Computed values

Formula, Space group, Theory, Result, experiment
BAs, P63/mmc, GFN1-xTB (tight binding), average volume per atom 17.1 Å³ per atom, BAs (F-43m): volume 13.63 Å³/atom (diffraction)
Al3 In3 P2 Sb4, P3m1, PET-MAD-S 1.6 (machine-learned potential), average volume per atom 29.0 Å³ per atom, -
La-Re-Zn compound LaReZn2, P4/mmm, DFT-r2SCAN, calculated E_gap 0.00 eV, -
Pd-Au-Sn-Bi compound PdAuSn6Bi2, C2, MACE-MPA-0 (machine-learned potential), average volume per atom 26.6 Å³ per atom, -